Calculated properties

A15 GaV3 by r²SCAN0 (remark: in its own antiferromagnetic order) → magnetic moment 0.00 Bohr magnetons per atom
delafossite CrCuO2 by GGA-PBEsol → c33 508 GPa, c44 34.2 GPa, c66 53.5 GPa [experimental value: C33 470 GPa (experimental value quoted from Aktas et al.)]
beta-SrCN2 by optB88-vdW → computed band gap 3.10 eV
In4Se3 (Pnnm) by r²SCAN0 → lattice parameter along the a axis 12.444 Å, b lattice parameter 15.820 Å, lattice constant c 4.064 Å [experimental value: a = 15.297, b = 12.308, c = 4.081 Å (orthorhombic layered, X-ray diffraction, on the paper's own axes)]
CaF2 (Fm-3m) by HSE → Debye temperature 505 K [experimental value: Debye temperature 508 K (calorimetric, low-temperature heat capacity)]
double perovskite WNiBa2O6 by r²SCAN+D3 → atomic volume 13.0 Å³ per atom [experimental value: volume 13.12 Å³/atom (diffraction)]
triclinic MoZnO4 by DFT-LDA → lattice parameter along the a axis 6.934 Å, b lattice parameter 8.140 Å, lattice constant c 9.619 Å, angle between the b and c axes 95.53 °, angle between the a and c axes 108.01 °, unit cell angle ∠(a, b) 102.25 °
rhombohedral TaAgO3 (R3c) by r²SCAN+rVV10 → enthalpy of formation -2.27 eV/atom
orthorhombic BaCO3 (Pnma) by AM05 → lattice parameter along the a axis 6.476 Å, b lattice parameter 5.305 Å, lattice constant c 8.894 Å [experimental value: a = 6.436, b = 5.31, c = 8.912 Å (298 K, diffraction, on the paper's own axes)]
Sn2RbBr5 (I4/mcm) by GGA-PBEsol → atomic volume 31.3 Å³ per atom
L12 ScPt3 (Pm-3m) by GGA-PBEsol → enthalpy of formation -1.07 eV/atom [experimental value: formation enthalpy -380 kJ/mol]
TiN by BLYP → enthalpy of formation -1.65 eV/atom [experimental value: formation enthalpy -1.752 eV/atom (cubic, 298 K)]
AgTi2 (I4/mmm) by MS2 → enthalpy of formation -0.08 eV/atom [experimental value: formation enthalpy -6.901 kJ/mol (powder, direct synthesis calorimetry)]
layered perovskite RuSr2O4 (I4/mmm) by r²SCAN+rVV10 → incompressibility 149 GPa
fluorite CeO2 by PET-OMat, harmonic, on a structure that the potential relaxed and DFT didn't (remark: without LO-TO splitting) → highest phonon wavenumber at q = 0 (without LO–TO splitting) 417 cm^-1 [experimental value: highest zone-centre phonon 464 cm⁻¹ (cubic fluorite, ceramic, 300 K, Raman scattering)]
Cu2Mg (Fd-3m) by HSE06+D3 → lattice parameter along the a axis 6.900 Å [experimental value: a = 7.04 Å (Cu2Mg type (C15))]
Al2Co3Si3O12 garnet by DFT-LDA → incompressibility 197 GPa
chalcopyrite ZnGeAs2, at the r2SCAN geometry by G₀W₀@HSE06 → computed band gap 1.23 eV [experimental value: band gap 1.15 eV]
B2 CsCl by optB88-vdW (remark: without LO-TO splitting) → highest phonon wavenumber at q = 0 (without LO–TO splitting) 102 cm^-1 [experimental value: CsCl (Pm-3m): highest zone-centre phonon 101 cm⁻¹ (film, far-infrared transmission)]
Ba2V4Te3O18 (C2/c) by optB88-vdW → lattice parameter along the a axis 20.003 Å, b lattice parameter 5.581 Å, lattice constant c 14.793 Å, angle between the a and c axes 98.93 °
β-MnS (F-43m) by rVV10 → enthalpy of formation -0.63 eV/atom [experimental value: formation enthalpy -47.6 kcal/mol (β, sphalerite, 298 K)]
1T-ZrSe2 by LAK → atomic volume 27.6 Å³ per atom
hydrophilite (CaCl2) by BEEF-vdW → lattice parameter along the a axis 6.364 Å, b lattice parameter 6.608 Å, lattice constant c 4.214 Å [experimental value: a = 6.261, b = 6.429, c = 4.167 Å (298 K, X-ray powder diffraction, on the paper's own axes)]
double perovskite Ba2MgWO6 (Fm-3m) by PBE0 (remark: the highest of several) → νLO(Γ) 715 cm^-1
SnGaKSe4 (I222) by MS2 → atomic volume 31.8 Å³ per atom
CrF3 (R-3c) by vdW-DF3-opt2 (remark: in its own antiferromagnetic order) → magnetic moment 0.00 Bohr magnetons per atom
rock-salt BaO (Fm-3m) by B3LYP (remark: without LO-TO splitting) → highest phonon wavenumber at q = 0 (without LO–TO splitting) 99 cm^-1 [experimental value: highest zone-centre phonon 146 cm⁻¹ (infrared TO mode)]
CuCaP2O7 (P21/c) by revPBE+D3 → high-frequency dielectric constant ε∞ 3.57
ReK2H9 (P-62m) by r²SCANh → computed band gap 6.38 eV
CsSbS2 (P21/c), on the r2SCAN+rVV10 structure by PBEsol with ACBN0's U's → computed band gap 2.11 eV
Na3Li(SO4)2·6H2O (R3c) by LAK → lattice parameter along the a axis 8.318 Å, lattice constant c 29.770 Å [experimental value: a = 8.44, c = 30.19 Å]
CaI2 (P-3m1) by r²SCAN0 → enthalpy of formation -1.96 eV/atom [experimental value: formation enthalpy -535 kJ/mol, or -1.85 eV/atom (298 K)]